According to SevenNet-0 (machine-learned potential), cubic Sr2HfSnO6 (Fm-3m, no. 225) has a volume per atom of 14 Å^3/atom.
At the PBE level, CuAu-ordered Ga2SbAs shows a volume per atom of 27 Å^3/atom.
In the lab, MnNi (Pm-3m) shows a volume of 13.23 Å³/atom (diffraction). According to LDA, B2 MnNi (Pm-3m, no. 221) (remark: not the ground state) has a volume per atom of 11 Å^3/atom.
At the EAM (force field) level, orthorhombic Fe6Co5Ni (Cmmm, no. 65) (+2% biaxial strain in the (100) plane) shows a volume per atom of 11 Å^3/atom.
According to PBEsol, GeAl2 (P-3m1) has a volume per atom of 17 Å^3/atom.
At the GFN1-xTB (tight binding) level, monoclinic Mo4SSe7 (Pm, no. 6) (remark: doubtful: it relaxed to a cell whose proportions differ from the given one's by over 8%) shows a volume per atom of 20 Å^3/atom.
According to MACE-MPA-0 (machine-learned potential), tetragonal HfSnSi2O8 (I-4m2, no. 119) has a volume per atom of 11 Å^3/atom.
According to MACE-MPA-0 (machine-learned potential), tetragonal SnSiO4 (I41md, no. 109) has a volume per atom of 10 Å^3/atom.
According to PBEsol, L12 Mg3In (Pm-3m) has a volume per atom of 22 Å^3/atom.
At the PBEsol level, tetragonal K6BiAs (P4/mmm, no. 123) shows a volume per atom of 35 Å^3/atom.
According to r2SCAN, orthorhombic InGaAs2 (Pmn21, no. 31) has a volume per atom of 25 Å^3/atom.
At the MACE-MPA-0+D3(BJ) (machine-learned potential) level, trigonal Ga2TeSe (P-3m1, no. 164) (-1% biaxial strain in the (0001) plane) shows a volume per atom of 27 Å^3/atom.